Calculated properties

Heusler TaCo2Al
functional: EAM (force field)
average volume per atom: 13.7 Å³/atom

Ti5Cr3 in P4/mmm
functional: PBEsol
average volume per atom: 14.3 Å³/atom

Mg2Al in Pnma
functional: EAM (force field)
remark: doubtful: it relaxed to a cell whose proportions differ from the given one's by over 8%
average volume per atom: 21.4 Å³/atom

Ga3AlNAs3 in Pmm2
functional: PET-OMat-S (machine-learned potential)
average volume per atom: 19.8 Å³/atom

Ta3W4 in R3m
functional: SevenNet-0 (machine-learned potential)
average volume per atom: 16.9 Å³/atom

LaY3Ag4O4 in I4mm
functional: r2SCAN
average volume per atom: 19.1 Å³/atom

Y5AgSe8 in I-4
functional: N12
average volume per atom: 22.4 Å³/atom

MgPb2ZnTe4 in Pmm2
functional: PBEsol
average volume per atom: 37.7 Å³/atom

Hf4Pd4BiSb3 in Fmm2
functional: r2SCAN+D3(BJ)
average volume per atom: 22.4 Å³/atom

C9H6FNO3S in P-1
functional: PBEsol+D3
average volume per atom: 9.9 Å³/atom
observed: volume 11.53 Å³/atom (298 K, diffraction)

HfNbCSb in P-3m1
functional: SOGGA
average volume per atom: 16.0 Å³/atom

Pr2Fe2O3Se2 in I4/mmm
functional: MACE-MPA-0 (machine-learned potential)
remark: doubtful: it relaxed to a cell whose proportions differ from the given one's by over 8%
average volume per atom: 18.1 Å³/atom